DFT results

1. gamma-CsPbI3 [Pnma]: r²SCAN volume 47 Å³ per atom; vs lab value: volume = 47.46 Å³/atom (295 K, diffraction)
2. monoclinic NiMo2Si2 [C2/m], +1% [001] uniaxial strain: PBEsol volume 13 Å³ per atom